Computed values

BeCdS2 [No. 122] by r²SCAN => elastic constant (C11) 117 GPa, elastic constant (C12) 62.3 GPa, elastic constant (C13) 61.5 GPa, elastic constant (C33) 91.5 GPa, elastic constant (C44) 47.3 GPa, elastic constant (C66) 46.1 GPa
GeB4O7 [No. 31] by r²SCAN (remark: signs depend on the cell's orientation) => electrons' part of the Pockels coefficient (r42) 0.54 pm/V, electrons' part of the Pockels coefficient (r33) -0.36 pm/V, electrons' part of the Pockels coefficient (r51) 0.41 pm/V, electrons' part of the Pockels coefficient (r13) 0.39 pm/V, electrons' part of the Pockels coefficient (r23) 0.52 pm/V
Bi2Ge3Te6 [No. 166] by r2SCAN+rVV10 => volume 30.2 Å³/atom; vs experiment: Bi2Ge3Te6 (R3m): volume = 28.37 Å³/atom (diffraction)
CoMnSb [No. 225] by r²SCAN => mean phonon frequency (Mn) 177 cm-1, mean phonon frequency (Co) 214 cm-1, mean phonon frequency (Sb) 141 cm-1
C5H8N2S [No. 63] by r2SCAN+rVV10 (remark: has imaginary modes) => highest phonon frequency 3248 cm-1, highest longitudinal phonon frequency at gamma 3248 cm-1
RbBS3 [No. 14] by r²SCAN => strongest infrared line 610 cm-1, strongest infrared line's intensity 411 km/mol, total infrared intensity 928 km/mol, highest polar longitudinal frequency 751 cm-1
Sn2Na3ClF6 [No. 167], holes by r2SCAN with spin–orbit coupling => Seebeck coefficient at 300 K (doping 1e+18 per cm³) 686 μV/K, Seebeck coefficient at 300 K (doping 1e+19 per cm³) 488 μV/K, Seebeck coefficient at 300 K (doping 1e+20 per cm³) 290 μV/K, Seebeck coefficient at 300 K (doping 1e+21 per cm³) 102 μV/K
Zn2Ba3P4 [No. 12] by r2SCAN+rVV10 => rms displacement at 298 K (P, a) 0.089 Å, rms displacement at 298 K (P, b) 0.109 Å, rms displacement at 298 K (P, c) 0.094 Å
Pt2GdSi2 [No. 129] by r²SCAN => highest phonon frequency 389 cm-1, mean phonon frequency 184 cm-1, Debye temperature of the mean phonon frequency 352 K, widest phonon gap 128 cm-1, zero point energy 34.1 meV/atom, isochoric specific heat at 298 K 0.190 J/(g K)
Fe3Zr2Si [No. 194] by r²SCAN => percent change of axes for 1 percent of volume (a) 0.31, percent change of axes for 1 percent of volume (c) 0.38
Mn5MgO7F [No. 160] by r2SCAN+U and HSE06 => highest polar longitudinal frequency 663 cm-1
K3AuSe2 [R-3c], electrons by r2SCAN with spin–orbit coupling => highest power factor over relaxation time (300 K) 4.0 ×10¹⁰ W/(m K² s), highest power factor over relaxation time (600 K) 11 ×10¹⁰ W/(m K² s), highest power factor over relaxation time (900 K) 18 ×10¹⁰ W/(m K² s)